Calculated properties

Fe$_2$MoTi (P4/mmm) was studied in GGA-PBE, where its DOS within ~0.2 eV of E$_F$ equals 0.839 states/eV per atom, its average electron speed at the Fermi level equals 2.949 10⁵ m/s, its spin polarisation near the Fermi level equals 45.72 % and its maximum spin magnetic moment on a single atom equals 1.273 μB.
Within GGA-PBE, rock-salt NaBr is found to have a Poisson's ratio (Voigt–Reuss–Hill average) of 0.252, a longitudinal sound velocity v$_l$ (polycrystalline) of 3.343 km/s, a transverse acoustic velocity v$_T$ in polycrystalline form of 1.924 km/s and a θ$_D$^el of 211.3 K. Experimentally, it has a Poisson's ratio of 0.264 (NaCl structure, polycrystal, 298 K, Voigt-Reuss-Hill average of single-crystal constants, from single-crystal elastic constants), a longitudinal speed of sound of 3.33 km/s (NaCl structure, polycrystal, derived from elastic constants and density, VRH average), a transverse speed of sound of 1.89 km/s (at 298 K) and a Debye temperature of 225 K (rocksalt, calorimetric, low-temperature limit).
An In dopant on a Si site (next to 1 Ge and 3 Sn) in ordered Si$_{0.5}$Ge$_{0.25}$Sn$_{0.25}$ (P3m1) (5.56% In) was studied in r²SCAN, where its DOS within ~0.4 eV of E$_F$ equals 0.102 states/eV per atom.
the SnBaGe$_2$(001) surface (Cmcm) (10.4 Å film) was studied in LDA, where its γ$_{surf}$ equals 0.5 J m-2.
Within r²SCAN, the (10-10) surface of dhcp K (P63/mmc) (8.2 Å film) (remark: doubtful: it includes the strain energy of another functional's geometry) is found to have a γ$_{surf}$ of 0.1 J m-2. In the lab, K (bcc, Im-3m) shows a mean surface energy of 0.149 J/m².
A sheet of PtHf$_4$S$_8$Se$_2$ was studied in MACE-MPA-0 (machine-learned potential), where its ΔH$_f$ equals -1.2 eV/atom.
Within PET-OMat-S (machine-learned potential), the AlGaInN$_3$(010) surface (Cm) (8.1 Å film) is found to have a γ$_{surf}$ of 1.6 J m-2.
Within GGA-PBEsol, MoSi (P2$_1$3) is found to have a lattice parameter a of 4.840 Å, a ρ of 7.268 g/cm^3, an average nearest-neighbor distance of 2.429 Å and a shortest interatomic contact of 2.429 Å.
Within MACE-MPA-0 (machine-learned potential), Al$_2$ZnNi (P2$_1$/m) is found to have an incompressibility of 96 GPa.
The neutral Se vacancy (site 3 of 7) in ordered WSe$_{1.75}$Te$_{0.25}$ (Cm) (24-atom cell) was studied in PBE+D3(BJ), where its calculated maximum gap around the Fermi energy equals 0.439 eV and its calculated energy separation between the highest filled and lowest empty states equals 0.439 eV.
Within LDA, a Fe dopant on a Hf site in SnHfS$_4$ (P$\bar{3}$m1) (1 in 4) (remark: doubtful: it includes the strain energy of another functional's geometry) is found to have a ΔE$_{sub}$ of 5.1 eV.
Within LDA, a N dopant on a S site in WTaS$_2$Se$_2$ (P$\bar{6}$m2) (1 in 8) is found to have a DOS within ~0.4 eV of E$_F$ of 0.428 states/eV per atom.
Within HSE06+D3(BJ), a neutral Se antisite on the Hg site (site 2 of 3) in Zn$_2$Hg$_3$SeTe$_4$ (Cm) (30-atom cell) is found to have a calculated maximum gap around the Fermi energy of 0.850 eV and a calculated energy separation between the highest filled and lowest empty states of 0.850 eV.
the NbPSe(100) surface (Immm) (3.4 Å film) was studied in GGA-PBEsol, where its average nearest-neighbor distance equals 2.411 Å, its slab thickness d between the centres of the outermost atoms equals 2.987 Å and its shortest interatomic contact equals 2.283 Å.
Within GGA-PBEsol, rock-salt LiI is found to have a ΔH$_f$ of -1.4 eV/atom. When it is measured, the formation enthalpy is -1.405 eV/atom (NaCl type, 298 K).
Within rev-vdW-DF2, a sheet of orthorhombic GeS (3 layers) (remark: doubtful) is found to have an energy of cleavage of 0.5 J m-2.
Within optB88-vdW, the HfAlN$_2$F(11$\bar{2}$0) surface (P$\bar{6}$m2) (10.0 Å film) is found to have a CBM depth below vacuum of 4.1 eV.
Within GGA-PBE, the wurtzite GaN(10$\bar{1}$0) surface (8.4 Å film) is found to have a CBM depth below vacuum of 4.2 eV. Experimentally, the (10-10) surface of GaN (P63mc) has an electron affinity of 4.06 eV ((10-10) face, scanning tunnelling spectroscopy in vacuum).
Within HSE06@PBE, the CuPt-ordered In$_{0.5}$Al$_{0.5}$P(11$\bar{2}$0) surface (6.0 Å film) is found to have a calculated electronic band gap of 1.2 eV. Experimentally, In0.5Al0.5P (alloy, F-43m) has a smallest direct gap of 2.61 eV (film, 6e+17 carriers per cm³, p-type cladding layer in laser structure, photoreflectance).
Within optB88-vdW, the RuGe(110) surface (Pm$\bar{3}$m) (12.7 Å film) is found to have a WF of 5.1 eV.
Within GGA-PBE, the Mo$_2$WNb$_2$(0001) surface (R$\bar{3}$m) (9.2 Å film) is found to have a WF of 4.0 eV.
the NbP(100) surface (I4$_1$md) (5.0 Å film) was studied in HSE, where its calculated electronic band gap equals 0.0 eV. When bulk NbP (I41md) is measured, the band gap is 0 eV (a metal, no gap).
Within HSE06@PBE, a sheet of ordered GaSe$_{0.5}$S$_{0.5}$ (R3m) (2 layers) is found to have a calculated electronic band gap of 2.5 eV.
Within PBE0@PBE, a Te dopant on a Se site (site 2 of 2) in MoSeS (P$\bar{3}$m1) (1 in 12) is found to have a calculated maximum gap around the Fermi energy of 1.656 eV and a calculated energy separation between the highest filled and lowest empty states of 1.656 eV. Experiment gives MoSeS (P3m1) an optical gap of 1.68 eV (film, 1 layer, photoluminescence).